## tetragonal NbPtAl2 in #123
HSE06 results
lowest Γ-point phonon frequency excluding acoustic modes (imaginary reported as negative): 94.45 cm-1

## rhombohedral Be2Mg2SeTe3 in #160
PBEsol results
direction-averaged hole mass mh (harmonic mean): 0.430 mₑ
isotropic shear modulus μ (Hill approximation): 18.66 GPa
Young's modulus (Voigt–Reuss–Hill average): 49.61 GPa
elastic constant C11: 79.33 GPa
elastic constant C12: 30.67 GPa

## tetragonal InGaB2N4 in #121, pressure: 4.5 GPa
r2SCAN results
volumetric strain: -1.779 %

## Sc4Se3SCl4 in Fmm2
rVV10 results
cell volume per atom: 24.6 Å^3/atom

## tetragonal Ti2Pt3Ga in #123
PBEsol results
remark: without LO-TO splitting
top zone-centre optical mode: 248 cm-1

## tetragonal Pt5Mg in #123, in the Pt5Ag lattice
HSE06 results
lowest Γ-point phonon frequency excluding acoustic modes (imaginary reported as negative): 44.87 cm-1

## trigonal LaPtAsO6 in #149
HSE06 results
remark: doubtful
direction-averaged hole mass mh (harmonic mean): 2.841 mₑ

## monoclinic AlBiO2 in #12
HSE06 results
electronic density of states near the Fermi level (within about 0.4 eV): 0.111 states/eV per atom

## B2 ruthenium aluminide
r2SCAN results
bulk modulus: 224 GPa
lab value: bulk modulus = 208 GPa (polycrystal, experimental column of Table 8)

## orthorhombic Sr5Se4Te in #71
DD-r²SCANH results
computed band gap: 3.48 eV

## rhombohedral BaCaPI in #160
PET-OMat-S+D3(BJ) (machine-learned potential) results
remark: without LO-TO splitting
top zone-centre optical mode: 240 cm-1

## ScAu2Sb in P4/mmm
PBEsol results
ρ0λ averaged over transport directions: 11.97 10⁻¹⁶ Ω m²
in-plane ρ0 × λ (⊥ c): 14.45 10⁻¹⁶ Ω m²
ρ0λ along c: 8.907 10⁻¹⁶ Ω m²
Hill-averaged Poisson ratio: 0.385
longitudinal sound velocity vl (polycrystalline): 3.552 km s⁻¹
polycrystalline shear wave velocity: 1.538 km s⁻¹

## monoclinic Sr5MgS6 in #12
r2SCAN results
ε(0): 17.1

## tetragonal Mg2CuAlSe4 in #121
PET-OMAD-S (machine-learned potential) results
elastic constant C44: 23.96 GPa
Hill-averaged Poisson ratio: 0.345
longitudinal sound velocity vl (polycrystalline): 4.508 km s⁻¹
polycrystalline shear wave velocity: 2.193 km s⁻¹
Debye temperature from elastic wave velocities: 255.6 K

## tetragonal Li3AgCl4 in #121
SevenNet-0 (machine-learned potential) results
elastic constant C44: 10.70 GPa
Hill-averaged Poisson ratio: 0.362
longitudinal sound velocity vl (polycrystalline): 3.699 km s⁻¹
polycrystalline shear wave velocity: 1.720 km s⁻¹
Debye temperature from elastic wave velocities: 203.4 K

## PdNi2Al in P4/mmm, -1.5% uniaxial strain along [001]
rSCAN results
electronic density of states near the Fermi level (within about 0.2 eV): 0.639 states/eV per atom
average Fermi velocity: 3.219 10⁵ m/s
DOS spin polarization near EF: -65.30 %
max. atomic spin moment ms: 0.409 Bohr magnetons